The point defect Co_Si in ringwoodite (magnesium orthosilicate) (1 in 8) was studied in DFT-r2SCAN, where its a equals 8.094 Å, its average nearest-neighbor distance at the 4-coordinate dopant site equals 1.806 Å and its relative change in mean atomic volume equals 1.198 %.

orthorhombic titanium monoselenide in Pnma, #62 was studied in DFT-r2SCAN, where its a equals 6.457 Å, its lattice constant b equals 3.480 Å, its unit cell dimension c equals 6.238 Å, its calculated density equals 6.010 g/cm3, its ⟨d_NN⟩ equals 2.531 Å and its min. internuclear distance equals 2.531 Å. Measurements on it find a = 6.462, b = 3.494, c = 6.222 Å (X-ray diffraction, on the paper's own axes).

The point defect Ga_Zn in rhombohedral In2ZnSiO6 in R-3, #148 (1 in 4) was studied in DFT-r2SCAN, where its a equals 5.277 Å, its unit cell dimension c equals 12.92 Å, its average nearest-neighbor distance at the 6-coordinate dopant site equals 2.029 Å and its relative change in mean atomic volume equals -0.220 %.

Within DFT-r2SCAN, the point defect As_V in A15 PdV3 in Pm-3n, #223 (1 in 24) is found to have an a of 4.786 Å, an average nearest-neighbor distance at the 14-coordinate dopant site of 2.807 Å and a relative change in mean atomic volume of 0.320 %.